Computed values

With r2SCAN meta-GGA, we obtain for Th₂Pt₃Si (space group #2) a mean atomic volume of 20.8 Å3/atom.
Calculations on RbCr₂OSe₂ (space group #123) with r2SCAN+rVV10 yield a mean atomic volume of 20.0 Å3/atom.
With r2SCAN meta-GGA, we obtain for CsYZn₃Te₅ (space group #160) a mean atomic volume of 32.9 Å3/atom.
Calculations on LiLuO₂ (space group #166) with PBE0 yield a mean atomic volume of 11.6 Å3/atom.
Calculations on SrSi₂O₂N₂ (space group #36) with r2SCAN+rVV10 yield a mean atomic volume of 12.2 Å3/atom.
Calculations on TlCoPt₃O₈ (space group #166) with r2SCAN+rVV10 yield a mean atomic volume of 15.5 Å3/atom.
With r2SCAN meta-GGA, we obtain for lithium molybdenum selenide (space group #54) a mean atomic volume of 22.0 Å3/atom.
Calculations on GdTaGe (space group #129) with r2SCAN meta-GGA yield a mean atomic volume of 21.4 Å3/atom.
Calculations on SrBi3 (space group Pm-3m) with r2SCAN+rVV10 yield a mean atomic volume of 31.6 Å3/atom.
Calculations on Rb₂CoVS₄ (space group #70) with r2SCAN+rVV10 yield a mean atomic volume of 25.9 Å3/atom.
With GGA-PBE, we obtain for Co₂MnO₅ (space group #15) a mean atomic volume of 9.1 Å3/atom.
With r2SCAN meta-GGA, we obtain for YMnPt (space group #189) a mean atomic volume of 20.3 Å3/atom.
With HSE06+D3, we obtain for PbBi2Se4 (space group R-3m) a mean atomic volume of 27.1 Å3/atom.
Calculations on Cr2F5 (space group C2/c) with r2SCAN+rVV10 yield a mean atomic volume of 12.4 Å3/atom. When Cr2F5 (C2/c) is measured, the volume is 12.85 Å³/atom (diffraction).
With B3LYP, we obtain for Ac₂NiMnO₆ (space group #148) a mean atomic volume of 12.5 Å3/atom.
With r2SCAN+D3, we obtain for IrAsI (space group #164) a mean atomic volume of 23.9 Å3/atom.
Calculations on cubic antiperovskite Ba₃SnO with r2SCAN+rVV10 yield a mean atomic volume of 32.1 Å3/atom. In experiments on Ba3SnO (Pm-3m), the volume is 32.34 Å³/atom (diffraction).
With r2SCAN meta-GGA, we obtain for Ca₂Ni₁₂As₇ (space group #174) a mean atomic volume of 13.6 Å3/atom.
With r2SCAN+rVV10, we obtain for sodium lanthanum sulfide (space group #166) a mean atomic volume of 25.1 Å3/atom.
With r2SCAN meta-GGA, we obtain for Zr₂FeP₂ (space group #194) a mean atomic volume of 16.2 Å3/atom.
Calculations on CsUF7 (space group Pmmn) with r2SCAN meta-GGA yield a mean atomic volume of 20.4 Å3/atom.
Calculations on Na(ClO4)He4 (space group P-42m) with PBE0 yield a mean atomic volume of 23.4 Å3/atom.
Calculations on SiTeS (space group #24) with r2SCAN meta-GGA yield a mean atomic volume of 28.8 Å3/atom.
Calculations on Na2HgCd (space group F-43m) with r2SCAN meta-GGA yield a mean atomic volume of 23.5 Å3/atom.
Calculations on NbW₈Mn (space group #160) (no spin) with r2SCAN meta-GGA yield a mean atomic volume of 15.6 Å3/atom.
With LAK, we obtain for ordered Na₀.₅Li₂.₅P (space group #166) a mean atomic volume of 13.9 Å3/atom.
Calculations on CsLiS (space group #64) with r2SCAN+rVV10 yield a mean atomic volume of 28.0 Å3/atom.
Calculations on MnFeS₂ (space group #31) with r2SCAN meta-GGA yield a mean atomic volume of 20.8 Å3/atom.
With r2SCAN+rVV10, we obtain for cubic ZIS a mean atomic volume of 21.3 Å3/atom. In the lab, it shows a volume of 21.21 Å³/atom (diffraction).
With r2SCAN meta-GGA, we obtain for Ni₃ZnB₂ (space group #180) a mean atomic volume of 9.5 Å3/atom. In the lab, Ni3ZnB2 (C2/m) shows a volume of 9.49 Å³/atom (293 K, diffraction).
Calculations on Li₇N₂Br (space group #65) with r2SCAN+rVV10 yield a mean atomic volume of 13.0 Å3/atom.
Calculations on CoRhAs (space group #62) with r2SCAN meta-GGA yield a mean atomic volume of 12.9 Å3/atom. As measured, it has a volume of 12.99 Å³/atom (diffraction).